Computed values

Crystal & Space group & Case & Theory & Cell volume per atom [Å³/atom] & observed \\
\hline
HgZnCdSe$_{3}$ (mercury zinc cadmium selenide) & Cc & - & PET-OMat-S (machine-learned potential) & 27.9 & - \\
WZrTa$_{2}$Ge$_{2}$ (tungsten zirconium tantalum germanide) & I4mm & - & HSE12s & 17.4 & - \\
zinc germanate (Zn$_{2}$GeO$_{4}$) & I$\bar{4}$2d & at a pressure of 9 GPa & MACE-MPA-0 (machine-learned potential) & 11.6 & Zn2GeO4 (R-3) at ambient pressure: volume = 13.41 Å³/atom (diffraction) \\
BaTiNb$_{2}$O$_{8}$ (barium titanium niobium oxide) & P$\bar{3}$m1 & - & rev-vdW-DF2 & 17.4 & - \\